Computed values

crystal  symmetry  system  functional  remark  result  experimental value
Ag2HgSnSTe3  Cm  -  LDA  without LO-TO splitting  highest phonon wavenumber at q = 0 (without LO–TO splitting) 289 cm⁻¹  -
ordered Hg0.5Zn0.5PbBi2  I-4  with the lattice vectors of HgZnSn2Bi4  HSE12s  -  D(E) averaged from about 0.2 eV below to about 0.2 eV above EF 0.120 states/eV per atom  -
ordered Sn0.1Ge0.3Si0.6  R3m  -  r²SCAN  without LO-TO splitting  highest phonon wavenumber at q = 0 (without LO–TO splitting) 481 cm⁻¹  -
ScZnGaIn  Pmmm  -  GGA-PBEsol  -  cell volume per atom 18 Å³/atom  -
ordered PbSe0.8Te0.2  I4/mmm  -  GGA-PBEsol  -  lowest q = 0 optical phonon frequency ν_opt (minus sign if imaginary) 20.64 cm⁻¹  -
TlCdSbCl6  P312  -  MACE-MPA-0 (machine-learned potential)  -  C44 4.88 GPa; VRH Poisson's ratio 0.339; longitudinal sound velocity vl (polycrystalline) 2.472 km s⁻¹; transverse elastic wave velocity in the polycrystal 1.221 km s⁻¹; θD from elastic constants 126.1 K  -
delta-Al3Ni2  -  shear strain of +1.5% between the [0001] and [11-20] directions  vdW-DF2  -  D(E) averaged from about 0.2 eV below to about 0.2 eV above EF 0.272 states/eV per atom; strain energy per atom 0.767 meV/atom; σ_shear 1.123 GPa  -
Pd4ZnCuAl2  Cmmm  -  AM05  -  cell volume per atom 14 Å³/atom  -
InAl2PAs2  I-4m2  -3% strain applied along the [110] axis  LDA  -  strain energy per atom 4.427 meV/atom; uniaxial stress σ (positive in tension) -1.936 GPa  -
Hf2SnS2Se4  P3m1  +3% (0001) biaxial strain  optB88-vdW  -  cell volume per atom 26 Å³/atom  -
TiRhGa  P63/mmc  -  r²SCAN+D3(BJ)  -  formation energy per atom -0.8 eV atom⁻¹  -
Nb2SbAu9  P-3m1  -  GGA-PBEsol  doubtful: two programs disagree under PBEsol  D(E) averaged from about 0.4 eV below to about 0.4 eV above EF 0.988 states/eV per atom  -
MgLa2SiO6  C2/m  -  GGA-PBEsol  -  hole eff. mass (directional harmonic avg.) 1.674 m₀; arithmetic mean of the Voigt and Reuss shear moduli 52.50 GPa; Young's modulus (Voigt–Reuss–Hill average) 143.3 GPa; VRH Poisson's ratio 0.364; longitudinal sound velocity vl (polycrystalline) 6.169 km s⁻¹  -
ZrHgS2  R-3m  -  PET-OMAD-S (machine-learned potential)  -  compression modulus 25 GPa  -
Cs5F4Br  C2/m  -  r²SCAN  -  lowest q = 0 optical phonon frequency ν_opt (minus sign if imaginary) 32.94 cm⁻¹  -
Ba3Hg2Cd2As4  P-3m1  -  GGA-PBEsol  -  compression modulus 46 GPa  -
RuCuP  F-43m  -  PET-OMAD-S (machine-learned potential)  without LO-TO splitting  highest phonon wavenumber at q = 0 (without LO–TO splitting) 375 cm⁻¹  -
Se  C2  -  GGA-PBEsol  doubtful  Gruneisen gamma at 300 K 1.075  Se (P3121): Grüneisen parameter 0.67
ordered Rb0.5Li0.5Br  P4/nmm  -  GGA-PBEsol  doubtful: the cell is unstable against strain in DFT  C11 16.87 GPa; C12 32.38 GPa; C13 4.83 GPa; C33 32.42 GPa; C44 4.66 GPa  -
D019 MoIr3  -  +1.5% (0001) biaxial strain  TPSS  -  D(E) averaged from about 0.2 eV below to about 0.2 eV above EF 0.624 states/eV per atom  -
MoNi  P21/m  -  GGA-PBEsol  -  cell volume per atom 13 Å³/atom  -
MgZn2In2O6  R3m  -  GGA-PBEsol  -  hole eff. mass (directional harmonic avg.) 0.711 m₀; arithmetic mean of the Voigt and Reuss shear moduli 46.05 GPa; Young's modulus (Voigt–Reuss–Hill average) 124.2 GPa; C11 215.3 GPa; C12 137.0 GPa  -
ordered Sc0.125Al0.875N  P3m1  -  PET-OMAD-S (machine-learned potential)  -  cell volume per atom 11 Å³/atom  -
HfTi2O  Cmmm  -  GGA-PBEsol  -  lowest q = 0 optical phonon frequency ν_opt (minus sign if imaginary) 155.9 cm⁻¹; λep 0.268; average distance an electron travels between collisions at 300 K 7.271 nm  -
Ga7AlN5As3  P3m1  -3% (0001) biaxial strain  GGA-PBEsol  -  cell volume per atom 14 Å³/atom  -
Hf4Pt3NiGe4  R3m  -  GGA-PBEsol  -  cell volume per atom 18 Å³/atom  -
Ti2NbV3N6  R3  -  r²SCAN  -  calculated VBM–CBM gap 0.0 eV  -
Lu2SiS  R-3m  on the lattice of Sc2SiS  WC  -  D(E) averaged from about 0.2 eV below to about 0.2 eV above EF 0.317 states/eV per atom; mean Fermi speed 4.434 10⁵ m/s  -
DyAg3Ga2  P6/mmm  -  LDA+U  doubtful: the cells may be in different spin or electronic states, so their differences needn't come from the stated change  D(E) averaged from about 0.2 eV below to about 0.2 eV above EF 0.565 states/eV per atom; electron spin polarization in an energy window around EF -16.56 %; maximum atom-resolved spin moment 4.119 μ_B  -
ScNbO4  C2/c  -  vdW-DF-cx  doubtful  hole eff. mass (directional harmonic avg.) 2.391 m₀  -
Sn2HfF8  C2/m  -  HSE06+BSE  -  ground-state direct-exciton binding energy 1.190 eV; index of refraction n at a wavelength of 589 nm accounting for electron-hole attraction 1.869  -
In3AlP4  R3m  +1.5% shear strain between [11-20] and [0001]  r²SCAN  -  calculated VBM–CBM gap 1.5 eV  In3AlP4 (alloy, P63mc): band gap 2.05 eV (nanostructure, 300 K, cathodoluminescence)